DFT results

## FeIrRhGe (space group F4̄3m)
HSE06 results
calculated bandgap: 0.00 eV

## ordered In₀.₃₇₅Ga₀.₆₂₅As (space group R3m)
HSE06 results
calculated bandgap: 0.59 eV

## Ba2CuO2F (space group R-3m), +1% biaxial strain in the (0001) plane
r2SCAN+D3(BJ)-ATM results
low-frequency dielectric constant: 11.3

## Pb₂Fe₂OS₂F₂ (space group I4/mmm), biaxial ε_∥ = -2%, (001) plane
r2SCAN results
remark: doubtful: the run may have ended in a false, metastable or unconverged electronic or spin state
lowest optical-branch frequency at the BZ center (negative for an imaginary mode): 40.20 cm⁻¹

## Ti₃Ta (space group Cmcm)
PBEsol results
V/N: 16.9 Å3/atom

## HgZn₂SSe₂ (space group P3m1)
PBEsol results
lowest optical-branch frequency at the BZ center (negative for an imaginary mode): 26.68 cm⁻¹

## delafossite PdCoO₂ (space group R3̄m)
PET-OMat-S (machine-learned potential) results
remark: without LO-TO splitting
highest optical phonon frequency at Γ: 679 cm⁻¹
observed: highest zone-centre phonon 730 cm⁻¹ (delafossite, single crystal)

## TaNb₂MoP₄ (space group P3m1), with the lattice vectors of TaW₂MoP₄
HSE06 results
density of states within about 0.2 eV of the Fermi energy: 0.248 states/eV per atom

## TiRu₂RhAl₂ (space group Cmmm)
r2SCAN+SOC results
V/N: 13.6 Å3/atom

## TiRh₂In (space group P4/mmm)
HSEsol results
calculated bandgap: 0.00 eV

## IrB (space group P4/nmm)
RPA@r2SCAN results
remark: doubtful: it includes the strain energy of another functional's geometry
E_form: -0.16 eV atom⁻¹

## MgZn₅Se₄Te₂ (space group P31m)
PBEsol results
effective mass of electrons: 0.12 m_e

## AlB2-type MnB2 (space group P6/mmm), +1.12% shear strain between [0001] and [11-20]
HSE06 results
density of states within about 0.4 eV of the Fermi energy: 0.086 states/eV per atom
ω_max(Γ) of the simulation cell: 925.8 cm⁻¹
total energy per atom referenced to zero strain: 0.365 meV per atom
tangential stress: 1.274 GPa

## ZrVBr₆ (space group P3̄1m), under 3 GPa
HISS results
highest spin moment of any atom: 2.583 Bohr magnetons

## Al₄Si₃GeP₄ (space group Cm)
PBEsol results
remark: doubtful
⟨ε_∞⟩: 10.60
mean long-wavelength refractive index: 3.255

## Ta2Sn (space group I4/mmm)
SOGGA results
density of states within about 0.2 eV of the Fermi energy: 0.450 states/eV per atom
average band velocity magnitude at E_F: 5.057 10⁵ m/s

## K6O2S (space group P-31m)
PBEsol0 results
lowest optical-branch frequency at the BZ center (negative for an imaginary mode): 38.34 cm⁻¹

## Pd4S (space group P-421c), +2.4% uniaxial strain along [100]
r2SCAN results
calculated bandgap: 0.00 eV

## Cs₂KRbCa₄Sb₄ (space group I4mm)
PBEsol results
remark: doubtful
m_h* (harmonic average over directions): 0.898 m_e

## Al₃GaPSb₃ (space group Amm2)
PBEsol results
calculated bandgap: 0.00 eV

## HfTiWPd (space group P4mm)
HISS+SOC results
density of states within about 0.2 eV of the Fermi energy: 0.529 states/eV per atom
average band velocity magnitude at E_F: 4.937 10⁵ m/s

## Si (silicon) (space group C2/m), biaxial ε_∥ = +1.5%, (001) plane
LAK results
calculated smallest direct gap: 0.849 eV
observed: unstrained Si (Fd-3m): smallest direct gap 3.4 eV (298 K, at Γ)

## BaYO₂Cl (space group P4mm)
PBEsol results
remark: doubtful: two programs disagree under PBEsol
m_h* (harmonic average over directions): 5.680 m_e

## W₃Mn (space group Cmmm)
r2SCAN results
magnetic moment: 0.58 μB/atom

## Sc₂TiZnN (space group P4/mmm)
LDA results
V/N: 14.9 Å3/atom

## LiZrPdGa (space group F4̄3m)
TPSS results
V/N: 15.6 Å3/atom

## In4Al3Sb7 (space group R3m)
HSE06 results
calculated bandgap: 0.92 eV

## V7Ru (space group Im-3m)
PBEsol results
resistivity ρ at 300 K: 27.8 μΩ-cm

## TiGeN₂O (space group Cc)
LAK results
V/N: 15.9 Å3/atom

## rock-salt ZrC (space group Fm-3m), +2% uniaxial strain along [111]
r2SCAN results
calculated bandgap: 0.00 eV

## In₂GeTe (space group I4̄2d), biaxial ε_∥ = -0.8%, (001) plane
PET-MAD-S 1.6 (machine-learned potential) results
V/N: 32.2 Å3/atom

## La₃YAl₄S₁₂ (space group Pm)
PBEsol results
E_form: -1.67 eV atom⁻¹